crystal, space group, system, theory, remark, result, experimental value
ordered Hf₀.₅Zr₀.₅C, P4/mmm, -, DFT-PBEsol, -, cell volume per atom 12.5 A^3/atom, -
NaBaTeF, P4/nmm, -, optB88-vdW, -, average electron effective mass 0.31 m_0, -
MgAl₂Se₄, I4̄2m, -, hybrid DFT (HSE06), -, cell volume per atom 25.4 A^3/atom, -
Sr₂BiI, R3̄m, -, PET-OMAD-S (machine-learned potential), without LO-TO splitting, ω_max(Γ) 124 cm-1, -
TeAsCl, P6₃mc, -, rVV10, -, average electron effective mass 0.21 m_0, -
Pt2Ge2TeS, P21, -, r2SCAN+SOC, -, calculated direct band gap 0.818 eV, -
ilmenite-type magnesium metatitanate, -, uniaxial strain ∥ [11̄00]: -1.2%, DFT-PBEsol, without LO-TO splitting, ω_max(Γ) 707 cm-1, "unstrained MgTiO3 (R-3): highest zone-centre phonon = 714 cm⁻¹ (powder, 293 K, Raman spectroscopy)"
In₅N₄As, Imm2, -, PET-OMat-S (machine-learned potential), -, enthalpy of formation 0.07 eV per atom, -